Zr2N [I41/amd]; HSE06; enthalpy of formation -1.35 eV per atom
Rb<sub>2</sub>HgSe [Fm-3m]; rSCAN; calculated electronic band gap 2.24 eV
In<sub>2</sub>Ga<sub>3</sub>Ge [Pm]; HSE06; calculated electronic band gap 0.00 eV
YRu<sub>2</sub>GeSi [Fmm2]; r²SCAN; V/N 17.1 Å^3/atom
Si<sub>4</sub>Se<sub>7</sub>S [P3m1]; LDA; V/N 20.3 Å^3/atom
Zr<sub>8</sub>Pt<sub>2</sub>AgAu [I4/mmm], -2.4% biaxial strain in the (100) plane, other dimensions held; PBEsol; calculated electronic band gap 0.00 eV
Ge<sub>7</sub>C<sub>3</sub> [Imm2]; HSE06; density of states N(E) averaged over approximately E<sub>F</sub> ± 0.2 eV 0.040 states/eV per atom
velikite (Cu<sub>2</sub>HgSnS<sub>4</sub>), -2% uniaxial strain along [110]; r²SCAN; V/N 21.2 Å^3/atom
GeSi<sub>7</sub> [Cm], -0.8% biaxial strain in the (001) plane; HSE06 (remark: without LO-TO splitting); maximum zone-center phonon frequency (no LO-TO splitting) 526 cm-1
InGa3As2Sb2 [Amm2], at 6 GPa; r²SCAN; V/N 25.0 Å^3/atom
BaO<sub>4</sub> [P2/m]; LDA; enthalpy of formation -1.37 eV per atom
ZrAgZn<sub>4</sub> [F-43m]; MACE-MPA-0 (machine-learned potential); polycrystalline longitudinal elastic wave velocity v<sub>l</sub> 3.447 km s⁻¹; transverse elastic wave velocity in the polycrystal 1.091 km s⁻¹; elastic Debye temperature θ<sub>D</sub> 145.7 K
CaO<sub>4</sub>Br<sub>2</sub> [Ccce]; r2SCAN+D3(BJ); calculated electronic band gap 2.22 eV
Sc<sub>3</sub>CuZn<sub>3</sub>Si<sub>2</sub> [P-62m]; PBEsol; lowest zone-center optical phonon frequency (negative if imaginary) 133.9 cm-1; phonon-limited in-plane resistivity ρ<sub>ab</sub> at room temperature 29.10 μΩ cm; c-axis electron-phonon resistivity at room temperature 18.91 μΩ cm; electron-phonon interaction constant lambda 0.153; electron mean free path (EMFP) at room temperature 12.16 nm
Sc<sub>2</sub>SiAl [Pmma]; SevenNet-0 (machine-learned potential) (remark: doubtful: it relaxed to a cell whose proportions differ from the given one's by over 8%); V/N 18.5 Å^3/atom
Mg<sub>3</sub>Cu<sub>2</sub>Ag<sub>3</sub> [P-62m], on the lattice of Mg3Pd2Ag3; LDA (VWN); density of states N(E) averaged over approximately E<sub>F</sub> ± 0.2 eV 0.324 states/eV per atom
Y<sub>4</sub>CuZn [P4/mmm]; PBEsol; lowest zone-center optical phonon frequency (negative if imaginary) 63.11 cm-1
Ba3BiO [Pm-3m]; r²SCAN; B<sub>0</sub> 41 GPa
Au<sub>3</sub>AgNi<sub>2</sub> [P4/mmm]; HSE06 (remark: doubtful: the cell isn't fully relaxed); enthalpy of formation -0.05 eV per atom
BaP [P-6m2]; r²SCAN; lowest zone-center optical phonon frequency (negative if imaginary) 82.75 cm-1; isotropic average of the lattice thermal conductivity tensor at room temperature 2.438 W/m·K; lattice thermal conductivity perpendicular to the c axis at room temperature 2.634 W/m·K; lattice contribution to the c-axis thermal conductivity at room temperature 2.047 W/m·K; orientation-averaged phonon thermal conductivity at room temperature for isotopically pure material 2.446 W/m·K
dimanganese phosphide (Mn<sub>2</sub>P) [P4/nmm], on the lattice of Mn2As; HSE06; net magnetization 2.96 μB/atom
Li<sub>2</sub>LaAlO<sub>4</sub> [I-42m], +2.4% biaxial strain in the (110) plane, other dimensions held; PBE0; calculated electronic band gap 7.06 eV
Fr<sub>6</sub>O<sub>2</sub>IBr [P-6m2]; rVV10 (remark: doubtful: it includes the strain energy of another functional's geometry); excess enthalpy over a mechanical mixture of P63/mmc Fr<sub>3</sub>OI and P63/mmc Fr<sub>3</sub>OBr 2.155 meV atom⁻¹
gallium arsenide (GaAs) [P4<sub>2</sub>/mnm], +3.6% biaxial strain in the (001) plane; HSE06 (remark: without LO-TO splitting); maximum zone-center phonon frequency (no LO-TO splitting) 269 cm-1; vs experimental value: unstrained GaAs (F-43m): highest zone-centre phonon = 269 cm⁻¹ (far-infrared ellipsometry)